Formula, Space group, System, experimental value, Theory, Remark, Result
AgIn2Au, I4mm, -, -, GGA-PBEsol, -, volume 21 Å³ per atom
CrIr₂, Fmmm, -, -, r²SCAN, -, density 18.16 g/cm³; mean distance to the nearest neighbour 2.581 Å; lattice constant a 3.789 Å; lattice constant b 3.791 Å; lattice constant c 11.11 Å; mean distance from the Ir site to its 12 nearest neighbours 2.685 Å
InGaAl2P4, I-4, -, -, GGA-PBEsol, -, lowest optical phonon at the zone centre (negative if imaginary) 91.74 cm⁻¹; mean lattice thermal conductivity at 300 K 26.21 W/(m K); lattice thermal conductivity across the c axis at 300 K 26.89 W/(m K); lattice thermal conductivity along the c axis at 300 K 24.85 W/(m K); mean lattice thermal conductivity at 300 K with a single isotope of each element 26.42 W/(m K)
GaAl3P2As2, Pmm2, at 3 GPa, -, PET-MAD-S 1.6 (machine-learned potential), -, mean lattice thermal conductivity at 300 K 40.41 W/(m K); mean lattice thermal conductivity at 300 K with a single isotope of each element 40.87 W/(m K)
NbSi4C2Ge3, Imm2, -, -, HSE, -, calculated band gap 0.0 eV
AlAsSiS, P3m1, -, -, rev-vdW-DF2, -, calculated smallest direct gap 1.710 eV
Be₂Zn₃CdSe₄Te₂, P1, -, -, GGA-PBEsol, without LO-TO splitting, top optical phonon 492 cm⁻¹
ThSi2-type YSi₂, I4₁/amd, under uniaxial strain of -3% in the [100] direction, unstrained YSi2 (P6/mmm): volume = 17.71 Å³/atom (diffraction), r2SCAN+D3(BJ)-ATM+SOC, -, volume 19 Å³ per atom